DFT results

monoclinic Al₂Se₃ (Cc) by DD-RSH-CAM -> calculated fundamental gap at the DD-RSH-CAM level 3.57 eV; vs lab value: band gap 3.1 eV
hexagonal ordered Cs₀.₅Na₀.₅LuTe₂ (P6₃/mmc) by DD-RSH-CAM -> calculated fundamental gap at the DD-RSH-CAM level 2.26 eV
MgCO3 (Pnma) by DD-RSH-CAM -> calculated fundamental gap at the DD-RSH-CAM level 9.63 eV
trigonal La₄Nd₂O₉ (P3̄m1) by DD-RSH-CAM (remark: 4f levels left out) -> calculated fundamental gap at the DD-RSH-CAM level 6.36 eV
rhombohedral BaHf(BO₃)₂ (R3̄) by DD-RSH-CAM -> calculated fundamental gap at the DD-RSH-CAM level 8.72 eV
rhombohedral Ba₂SnB₆O₆S₆ (R3̄) by DD-RSH-CAM -> calculated fundamental gap at the DD-RSH-CAM level 4.28 eV